DFT results

Mg<sub>2</sub>SeTe [No. 160]
functional: PET-OMat-S (machine-learned potential)
c<sub>44</sub>: 11.05 GPa
Hill-averaged Poisson ratio: 0.349
longitudinal acoustic velocity (polycrystalline average): 4.049 km s⁻¹
polycrystalline shear wave velocity: 1.949 km s⁻¹
θ<sub>D</sub> from the mean sound velocity: 208.5 K

C<sub>4</sub>PbSi<sub>3</sub> [No. 38]
functional: DFT (PBEsol)
theoretical density: 5.847 g/cc
mean nearest-neighbour (NN) spacing: 1.925 Å
lattice parameter along the a axis: 3.231 Å
b-axis lattice constant: 6.503 Å
unit-cell edge length c: 9.180 Å
mean bond length between the Pb site and its 4 nearest neighbours: 2.158 Å

Cl<sub>3</sub>Cs<sub>2</sub>I<sub>3</sub>Tl<sub>2</sub> [No. 160], (0001) biaxial strain, ε = -1%
functional: SevenNet-l3i5 (machine-learned potential)
V/N: 44.8 Å3/atom

O<sub>6</sub>PbSr<sub>2</sub>Zr [No. 225]
functional: DFT (PBEsol)
formation enthalpy: -2.53 eV per atom

AsMgPSi [No. 160]
functional: DFT (PBEsol)
V/N: 22.2 Å3/atom

CoCu<sub>2</sub>Pt<sub>2</sub> [No. 160], uniaxially strained by +1.5% along [11-20]
functional: PET-OMat-S (machine-learned potential)
V/N: 13.5 Å3/atom

AlCu<sub>3</sub>Zn<sub>2</sub> [No. 123]
functional: DFT (PBE)
DOS within ~0.2 eV of E<sub>F</sub>: 0.236 states/eV per atom

NiSi<sub>4</sub>Ti<sub>2</sub>W [No. 6], (100) biaxial strain, ε = -3%
functional: DFT (PBEsol)
V/N: 13.4 Å3/atom

Mo3 Re1 S8 [Imm2]
functional: DFT-LDA
formation enthalpy: -1.03 eV per atom

Li<sub>2</sub>NbO<sub>6</sub>Ta [No. 146]
functional: DFT (PBEsol)
computed electronic band gap: 4.07 eV

MoSTe<sub>3</sub>Ti [No. 156]
functional: rev-vdW-DF2
formation enthalpy: -0.61 eV per atom

BaCdAlSi2 [P3m1]
functional: revTPSS
DOS within ~0.2 eV of E<sub>F</sub>: 0.454 states/eV per atom

TaSbO5 [Pmc21]
functional: LAK
remark: doubtful
harmonic mean of the directional hole effective masses: 3.140 m_e

antimony trisulfide, two-dimensional (2D) nanosheet, +1% in-plane biaxial strain
functional: DFT (PBE)
ionization energy: 6.12 eV

In<sub>4</sub>SSe<sub>3</sub> [No. 221], uniaxially strained by +1.5% along [111]
functional: r2SCAN meta-GGA
lowest q = 0 optical phonon frequency ν<sub>opt</sub> (minus sign if imaginary): 14.75 1/cm

LuO<sub>3</sub>Y [No. 156], uniaxially strained by +0.8% along [0001]
functional: MACE-MPA-0 (machine-learned potential)
total energy per atom referenced to zero strain: 0.368 meV/atom
uniaxial stress σ (positive in tension): 1.115 GPa

MoO<sub>12</sub>W<sub>3</sub> [No. 8]
functional: r2SCAN meta-GGA
formation enthalpy: -2.26 eV per atom

AlInSb<sub>2</sub> [No. 46]
functional: HSE06 hybrid DFT
computed electronic band gap: 1.46 eV

SrCaHf2O6 [I-42m]
functional: HSE06@PBE
computed electronic band gap: 6.05 eV

Ag<sub>2</sub>Au<sub>3</sub>Sn [No. 12]
functional: DFT (PBE)
DOS within ~0.2 eV of E<sub>F</sub>: 0.229 states/eV per atom

W2V2S7Se [Pm]
functional: r²SCAN+rVV10
DOS within ~0.4 eV of E<sub>F</sub>: 0.184 states/eV per atom
near-E<sub>F</sub> spin polarization: -39.89 %
largest on-site spin moment: 0.958 μ_B

AuCsSe [No. 63]
functional: GW (G₀W₀@PBE)
computed electronic band gap: 2.74 eV

alpha-tin [No. 227]
functional: DFT (PBEsol)
remark: without LO-TO splitting
top zone-centre optical mode: 191 1/cm
experiment: Sn (alpha (diamond cubic), Fd-3m): highest zone-centre phonon 196.7 cm⁻¹ (film, 300 K, Raman mapping)

BiFe<sub>2</sub>O<sub>6</sub>Sc [No. 146], ferromagnetically ordered
functional: DFT-LDA
V/N: 10.6 Å3/atom

Al<sub>9</sub>Co<sub>2</sub>Eu [No. 191], uniaxially strained by +4.5% along [1-100]
functional: r2SCAN meta-GGA
net magnetization: 0.59 μB per atom

La<sub>3</sub>NbO<sub>7</sub> [No. 65]
functional: DFT (PBE)
computed electronic band gap: 2.90 eV
experiment: La3NbO7 (phase not stated): band gap 3.9 eV (powder)

Cu<sub>3</sub>Ru [No. 187], lattice parameters set to NiCu<sub>3</sub> values
functional: DFT (PBEsol)
DOS within ~0.2 eV of E<sub>F</sub>: 0.707 states/eV per atom
mean magnitude of the group velocity on the Fermi surface: 4.818 10⁵ m/s

Hf4VCr2N7 [C2/m]
functional: PW91
remark: doubtful: it includes the strain energy of another functional's geometry
formation enthalpy: -1.53 eV per atom

AlAsTa [No. 5], lattice parameters set to TaGaAs values
functional: DFT (PBEsol)
mean nearest-neighbour (NN) spacing: 2.609 Å
mean bond length between the Al site and its 10 nearest neighbours: 2.780 Å

scandium phosphide [No. 186], lattice parameters set to InP values
functional: DFT (PBEsol)
c<sub>11</sub>: 79.87 GPa
c<sub>12</sub>: 61.41 GPa
c<sub>13</sub>: 63.38 GPa
c<sub>33</sub>: 51.02 GPa
c<sub>44</sub>: 10.78 GPa

TmNi2B2C [I4/mmm]
functional: DFT (PBE)
lattice parameter along the a axis: 3.535 Å
unit-cell edge length c: 10.38 Å
theoretical density: 8.194 g/cc
mean nearest-neighbour (NN) spacing: 1.855 Å
experiment: a = 3.494, c = 10.613 Å (298 K)

WMoO6 [P4mm], -1% biaxial strain in the (001) plane
functional: DFT (PBE)
lattice parameter along the a axis: 5.278 Å
unit-cell edge length c: 4.127 Å
theoretical density: 5.428 g/cc
mean nearest-neighbour (NN) spacing: 1.812 Å
minimum first-shell distance around O: 1.710 Å
distance from oxygen to the furthest atom in its first coordination sphere: 1.901 Å